NpAsSe (space group P4/nmm, no. 129) by WC → net spin moment 1.2 μ_B/atom
TiTaNbN3 (space group P3m1) by TPSS → E_form -1.2 eV atom⁻¹
BaZnO2 (space group P4/nmm) by DFT (LDA) → optical absorption threshold at 10 per micron 3.426 eV, R(589 nm) 15.74 %, refractive index at a wavelength of 589 nm 2.316, optical extinction coefficient at a wavelength of 589 nm 0.000, refractive index at a wavelength of 193 nm 2.486, optical extinction coefficient at a wavelength of 193 nm 1.190
TiRh4Al5 (space group P4/mmm, no. 123) by DFT-PBEsol → E_form -0.9 eV atom⁻¹
Ba5BiAsO2 (space group Cm) by DFT-HSE06 → conduction-band effective mass 0.79 m0
AgZn5 (space group Cmmm, no. 65), -2.25% uniaxial strain along [010], other dimensions held by DFT-HSE06 → computed band gap 0.0 eV
CoPt6Sn (space group P4/mmm, no. 123), +1% biaxial strain in the (001) plane by N12 → net spin moment 0.4 μ_B/atom
Ba4Sr3MgGe4 (space group Pm) by PET-OMat-S (machine-learned potential) → frequency of the lowest Γ-point optical mode (negative values denote imaginary frequencies) 46.77 cm^-1
potassium monouranate (space group Cmmm, no. 65) by DFT-HSE06 → computed Eg (direct) 4.097 eV
cubic perovskite BaNbO3, at 2 GPa by DFT-r2SCAN → volume 14 Å³ per atom; vs experiment: BaNbO3 (Pm-3m) at ambient pressure: volume = 13.18 Å³/atom (diffraction)
HfTiCoSi2 (space group I-4m2, no. 119) by MACE-MPA-0 (machine-learned potential) → frequency of the lowest Γ-point optical mode (negative values denote imaginary frequencies) 62.19 cm^-1
In3BSb4 (space group P4/mmm) by MS-B86bl (remark: doubtful) → mean density of states in a window of roughly ±0.2 eV centred on EF 0.494 states/eV per atom
Hf3S2SeTe3 (space group R3) by r2SCAN+D3(BJ) → unit-cell parameter a 6.602 Å, unit-cell edge length c 19.28 Å, ρ 7.266 g cm⁻³, ⟨dNN⟩ 2.660 Å
C4H12Si (space group Pnma, no. 62) by DD-r2SCANH → computed band gap 9.6 eV
carbonyl sulphide (space group R3m, no. 160), at 2 GPa by DFT (LDA) → volume 16 Å³ per atom
NaCaLuH6 (space group P-6, no. 174), -0.8% biaxial strain in the (11-20) plane by PBEsol+D3(BJ) (remark: doubtful) → conduction-band effective mass 1.04 m0
CuAgGeS3 (space group Cm, no. 8), -0.75% biaxial strain in the (001) plane by DFT-PBEsol → unit-cell parameter a 12.49 Å, unit cell dimension b 3.759 Å, unit-cell edge length c 5.539 Å, ρ 4.816 g cm⁻³, ⟨dNN⟩ 2.265 Å, min. Ag–1NN distance 2.479 Å
triiron aluminide (space group I4/mmm, no. 139), -3% biaxial strain in the (001) plane by SevenNet-l3i5 (machine-learned potential) → elastic strain energy 4.335 meV/atom, average of the two in-plane principal stresses (tension taken as positive) -0.879 GPa
Gd6CoTe2 (space group P-62m, no. 189), -3% uniaxial strain along [0001] by DFT-PBEsol → mean density of states in a window of roughly ±0.2 eV centred on EF 1.165 states/eV per atom, spin polarization around the Fermi energy -18.78 %, largest local magnetic moment (spin contribution) 6.928 μ_B, elastic strain energy 6.363 meV/atom, applied uniaxial stress (σ > 0 for tension) -2.711 GPa
UCu2Si2 (space group P4/nmm, no. 129) by DFT-HSE06 → mean density of states in a window of roughly ±0.2 eV centred on EF 0.235 states/eV per atom, spin polarization around the Fermi energy 24.48 %, largest local magnetic moment (spin contribution) 2.012 μ_B; vs experiment: UCu2Si2 (I4/mmm): ordered moment = 2 μB (for U, neutron powder diffraction)
chromium selenide bromide (space group C2/m, no. 12), spins parallel by DFT-PBEsol → net spin moment 1.0 μ_B/atom
wurtzite zinc polonide by PBEsol+SOC → relative energy vs. the sphalerite-type polymorph 12.60 meV/atom
Pb3CdSnTe5 (space group R3m), R3m order with 29% unlike pairs by PET-MAD-S 1.6 (machine-learned potential) → volume 33 Å³ per atom
Li9Mg2CdO3 (space group P-3m1), on the lattice of Li9Mg2CoO3 by DFT-PBEsol → mean density of states in a window of roughly ±0.4 eV centred on EF 0.375 states/eV per atom
ordered MgSe0.25S0.25Te0.5 (space group C2, no. 5) by DD-RSH-CAM → computed band gap 3.7 eV
GeZrO3 (space group P4mm, no. 99) by DFT-HSE06 → computed Eg (direct) 3.515 eV, 50th-percentile optical transition energy 7.975 eV
CrFe2Pt (space group I-4m2, no. 119) by DFT-PBEsol (remark: doubtful) → mean density of states in a window of roughly ±0.2 eV centred on EF 0.868 states/eV per atom, Fermi-surface average of vF 3.036 10⁵ m/s, spin polarization around the Fermi energy -42.13 %, largest local magnetic moment (spin contribution) 2.324 μ_B, MAE (positive for easy axis) -0.525 meV/atom, MAE per unit volume (positive for easy-axis anisotropy) -6.879 MJ/m³
PdIn2 (space group I4/mcm, no. 140) by DFT-r2SCAN → volume 20 Å³ per atom
ordered In0.25Al0.75P0.75Sb0.25 (space group Pmm2, no. 25), +2% uniaxial strain along [001] by rSCAN → computed Eg (direct) 1.223 eV
TaNb2CrN4 (space group R3m, no. 160) by PET-OMat-S (machine-learned potential) → B0 266 GPa
BaSn (space group R-3m, no. 166) by DFT-HSE06 → computed band gap 0.0 eV
rock salt titanium(IV) carbide (space group Fm-3m, no. 225), +1% uniaxial strain along [110] by GFN1-xTB (tight binding) → elastic strain energy 1.119 meV/atom, applied uniaxial stress (σ > 0 for tension) 3.472 GPa